DFT results

formula, symmetry, system, method, result, expt.
rhombohedral LaNiO₃, -, -, PBE+U, a-axis length 5.564 Å; unit-cell parameter c 13.14 Å, "a = 3.84 Å (pseudocubic perovskite, pseudocubic cell, approximate)"
ZrSeTe, No. 156, pressurized to 2 GPa, PBE+D3(BJ), a-axis length 3.738 Å; unit-cell parameter c 6.179 Å; density 6.613 g/cm^3; average nearest-neighbor distance ⟨dNN⟩ 2.730 Å; mean bond length between the Zr site and its 6 nearest neighbours 2.767 Å, -
Sr2BiNbO6, P4/mmm, -, PBE, a-axis length 4.279 Å; unit-cell parameter c 8.506 Å; density 6.111 g/cm^3; average nearest-neighbor distance ⟨dNN⟩ 2.244 Å; d_min(Sr–first shell) 2.997 Å; longest Sr–neighbour distance in the first coordination sphere 3.036 Å, -
ordered Mg₀.₇₅Zn₀.₂₅S₀.₇₅Se₀.₂₅, No. 25, -2% (001) biaxial strain, PBEsol, a-axis length 3.902 Å; b lattice parameter 7.877 Å; unit-cell parameter c 5.768 Å; density 2.936 g/cm^3; average nearest-neighbor distance ⟨dNN⟩ 2.400 Å; d_min(S–first shell) 2.337 Å, -
TlInS₂-III, -, -1% (11-20) biaxial strain, PBEsol, a-axis length 3.806 Å; unit-cell parameter c 14.49 Å; density 6.937 g/cm^3; average nearest-neighbor distance ⟨dNN⟩ 2.739 Å; d_min(In–first shell) 2.618 Å; longest In–neighbour distance in the first coordination sphere 2.641 Å, "unstrained TlInS2 (P63/mmc): a = 3.83, c = 14.88 Å (X-ray diffraction)"
Pd-Cu-Sn compound PdCuSn₈, No. 21, +2.4% [100] uniaxial strain, PBE, a-axis length 6.652 Å; b lattice parameter 11.74 Å; unit-cell parameter c 6.391 Å; density 7.448 g/cm^3; average nearest-neighbor distance ⟨dNN⟩ 2.813 Å; d_min(Cu–first shell) 2.796 Å, -
tin titanium nitride (SnTiN₂), No. 166, pressurized to 5 GPa, PBEsol, a-axis length 3.058 Å; unit-cell parameter c 17.34 Å; density 6.902 g/cm^3; average nearest-neighbor distance ⟨dNN⟩ 2.190 Å; d_min(Sn–first shell) 2.510 Å; longest Sn–neighbour distance in the first coordination sphere 2.510 Å, -
gallium aluminum phosphide (GaAl₂P₃), No. 8, -, PBE, a-axis length 20.18 Å; b lattice parameter 3.889 Å; unit-cell parameter c 6.388 Å; density 2.870 g/cm^3; average nearest-neighbor distance ⟨dNN⟩ 2.381 Å; β (conventional cell) 90.01 degrees, -